Q: What does HSE06, with the vacuum from r²SCAN give for the (01-12) surface of ScInF6 (R-3) (against: InP)?
A: The IP (HSE06) is 12.28 eV and the E_vac − EC (HSE06) is 3.91 eV.

Q: What does r²SCAN+rVV10 give for Tl7Sm6GaSe14 (R-3) (remark: 4f moments left out)?
A: The magnetic moment per atom is 0.00 μB/atom.

Task: estimate the VASP (PBEsol with hybrid band edges) result for Zn-doped InSe (10^16.55 cm⁻³) grown at 550 °C with an anion share of 1.
Answer: log₁₀(p/cm⁻³) 1.758

In experiments on MoN (P63mc), the volume is 10.01 Å³/atom (diffraction).
Q: What does r²SCAN+rVV10 give for WC-type MoN (P-6m2)?
A: The volume is 10.0 Å³/atom.

Q: What does r2SCAN give for U2Mo3Ge4 (P2_1/c, #14)?
A: The D_calc is 10.81 g/cm³, the decomposition energy (negative if stable) is 4 meV/atom, the atomisation energy per atom is 5.14 eV atom⁻¹ and the density of states at the Fermi level is 0.72 per eV per atom.

Q: What does PBE-D3(BJ) give for AlPO4 with the CAN topology at 293 K and 1.8 bar?
A: The energy with respect to the quartz polymorph is 10.4 kJ/mol per T.

Task: estimate the r²SCAN+rVV10 result for Li2PtCl6 (P-31m, #162).
Answer: ΔHf -1.36 eV atom⁻¹

Task: estimate the r2SCAN result for TaRhTe2 (P3m1, #156).
Answer: D_calc 8.35 g/cm³, decomposition energy (negative if stable) -5 meV/atom and atomisation energy per atom 4.99 eV atom⁻¹